Calculated properties

According to DFT-r2SCAN, Zr substituting for Ta in Ti3TaIn2C2 (space group P3m1) (1 in 4) has a substitutional energy of -0.36 eV.
When undoped KP2BiS6 (P21) is measured, the band gap is 2.3 eV (powder, 295 K, UV-vis diffuse reflectance). At the HISS level, the point defect V_Bi^× in KP2BiS6 (space group P2_1, No. 4) (40-atom cell) shows a calculated widest gap in the density of states around EF of 1.763 eV, a calculated energy separation between the highest filled and lowest empty states of 1.492 eV, a net magnetic moment of the simulation cell (spin only) of 1 Bohr magnetons and a maximum local spin moment of 0.290 Bohr magnetons.
According to DFT-PBEsol, a film, in (0001) orientation, of Zr2CuZn6 (about 11 Å thick (on the ordered crystal's own axes)) has a unit-cell parameter a of 5.385 angstrom, an average nearest-neighbor distance ⟨dNN⟩ of 2.532 angstrom and a thickness t measured between outermost atomic centres of 9.183 angstrom.
At the rev-vdW-DF2 level, the point defect Y_i^× in YPtSi (space group Pnma, No. 62) (24-atom cell) shows a N(E) within ~0.4 eV of EF of 0.413 states/eV per atom.
According to r2SCAN+rVV10, Co2Se2BrCl (space group P-1) (remark: doubtful) has a harmonic average of the effective mass of holes over crystal directions of 2.381 m0.
At the PBEsol+D3 level, a neutral Cl-on-S antisite in Ba3InS4Cl (space group I4/mcm) (36-atom cell) shows a net magnetic moment of the simulation cell (spin only) of 1 Bohr magnetons and a maximum local spin moment of 0.386 Bohr magnetons.
At the DFT-r2SCAN level, Pt2Au3Ag2 (space group C2/m, No. 12) shows a N(E) within ~0.2 eV of EF of 0.388 states/eV per atom.
According to DFT-r2SCAN, Cu substituting for Mg in MgAl2O4 spinel (space group Fd-3m) (25% Cu) has a unit-cell parameter a of 8.082 angstrom, a mean dopant–neighbour distance over the 4 closest atoms of 1.941 angstrom and a relative change in volume per atom of -0.119 %.